First-principles data

PBEsol predicts that the Ni-Pd compound Ni3Pd in P63/mmc, No. 194 has a calculated band gap of 0.0 eV. GW (G0W0 from PBE) gives 3C-SiC (+1% biaxial strain parallel to (001)) a calculated band gap of 2.0 eV. As measured, unstrained SiC (3C, F-43m) has a band gap of 2.39 eV. HSE06@PBE gives rock-salt KBr a calculated band gap of 5.6 eV. Measurements on it find a band gap of 7.4 eV (rock salt, mostly low-temperature values). PBE+D4 predicts that hcp Cd in P63/mmc, No. 194 (under 3 GPa) has a calculated band gap of 0.0 eV. In experiments on Cd (P63/mmc) at ambient pressure, the band gap is 0 eV (a metal, no gap). WC predicts that NaCl-type BaTe (+2% biaxial strain parallel to (001)) has a calculated band gap of 1.4 eV. GW (G0W0 from PBE) gives MgHgS2 (magnesium mercury sulfide) in P-4m2, No. 115 (under uniaxial strain of -3% in the [001] direction, other dimensions fixed) a calculated band gap of 2.1 eV. HSE06@PBE predicts that inverse perovskite Sr3NSb has a calculated band gap of 1.2 eV. As measured, Sr3NSb (Pm-3m) has a band gap of 1.15 eV (powder, diffuse reflectance). r2SCAN gives the Ca-Pt compound CaPt5 in P6/mmm, No. 191 a calculated band gap of 0.0 eV.